Computed values

rev-vdW-DF2 predicts that YCd4O(BO3)3 (Cm) has a cell volume per atom of 12.0 Å3/atom. In the lab, it shows a volume of 11.94 Å³/atom (293 K, diffraction). r2SCAN+U gives orthorhombic LaFeO3 (Pnma) a formation energy of -2.85 eV/atom. Measurements on LaFeO3 (Pnma) find a formation enthalpy of -1351 kJ/mol, or -2.801 eV/atom (compiled experimental thermochemistry). GGA-PBE gives tetragonal dimanganese antimonide (P4/nmm) a total magnetic moment per atom of 0.45 Bohr magnetons per atom. As measured, it has a saturation moment per atom of 0.553 μB (polycrystal, SQUID magnetometry). revPBE gives Na (Im-3m) an elastic stiffness constant C33 of 7.9 GPa, an elastic stiffness constant C44 of 5.7 GPa and an elastic stiffness constant C66 of 5.7 GPa. When it is measured, the C44 is 4.34 GPa (bcc, single crystal, 299 K, adiabatic). r2SCAN+D4 gives Sm2Mn3Sb4S12 (C2/m) a formation energy of -1.06 eV/atom. optB88-vdW gives α-tungsten monoboride (I4_1/amd) an isotropic shear modulus of 190 GPa, an isotropic Young's modulus of 480 GPa, an aggregate Poisson's ratio of 0.264, an elastic stiffness constant C11 of 542 GPa, an elastic stiffness constant C12 of 236 GPa and an elastic stiffness constant C13 of 235 GPa. Experimentally, WB (β, orthorhombic Bf CrB-type, Cmcm) has a Young's modulus of 608 GPa. HSE predicts that Li2CdGeS4 (Pmn21) has a cell volume per atom of 21.4 Å3/atom. Measurements on it find a volume of 21.10 Å³/atom (296 K, diffraction). revTPSS gives YAuGe (P63mc) a cell volume per atom of 20.4 Å3/atom. When it is measured, the volume is 20.52 Å³/atom (diffraction). BEEF-vdW gives EuCd2P2 (P-3m1) a cell volume per atom of 24.0 Å3/atom. r2SCAN with independent particles and G0W0's gap, at long wavelengths predicts that yttrium aluminum garnet (YAG) (at the r2SCAN geometry) has an index of refraction of 1.74 and a linear birefringence of 0.000. Measurements on Y3Al5O12 (Ia-3d) find a refractive index of 1.82 (garnet, transparent region). r2SCAN+D3 predicts that hematite (ferric oxide) has a cell volume per atom of 9.9 Å3/atom. When it is measured, the volume is 10.06 Å³/atom (diffraction). BEEF-vdW gives spinel iron chromite a formation energy of -1.77 eV/atom. As measured, it has a formation enthalpy of -1444.7 kJ/mol (chromite, 298 K). MS2 gives chalcopyrite copper gallium telluride an isotropic shear modulus of 27.6 GPa, an isotropic Young's modulus of 71.1 GPa, an aggregate Poisson's ratio of 0.289, an elastic stiffness constant C11 of 79.7 GPa, an elastic stiffness constant C12 of 44.2 GPa and an elastic stiffness constant C13 of 44.2 GPa. In experiments on CuGaTe2 (I-42d), the Young's modulus is 60.4 GPa (chalcopyrite, ultrasound). AM05 gives corundum-type titanium(III) oxide an elastic stiffness constant C33 of 330 GPa, an elastic stiffness constant C44 of 96.7 GPa and an elastic stiffness constant C66 of 87.5 GPa. HSEsol predicts that hexagonal CrH (P63/mmc) has a formation energy of -0.04 eV/atom. In experiments on CrH (P63/mmc), the formation enthalpy is -6 kJ/mol, or -0.031 eV/atom (298 to 423 K). PBE+D3 gives trigonal BaCu2GeS4 (P3_121) a cell volume per atom of 21.2 Å3/atom. When BaCu2GeS4 (P31) is measured, the volume is 21.65 Å³/atom (diffraction).